DFT results

Compound	Space group	Case	Method	V/N [Å³/atom]	experimental value
GeHfO8Zr2	C2/m, monoclinic	-	PBEsol	11.8	-
NiSn	P63/mmc, hexagonal	-	HSE06	16.9	volume 18.18 Å³/atom (diffraction)
Ge3Ru4Zr	Im-3m, cubic	-	r²SCAN	14.4	-
Cl6HfHg	R-3, rhombohedral	+4.5% axial strain in the [0001] direction	r2SCAN+D3(BJ)-ATM	25.5	-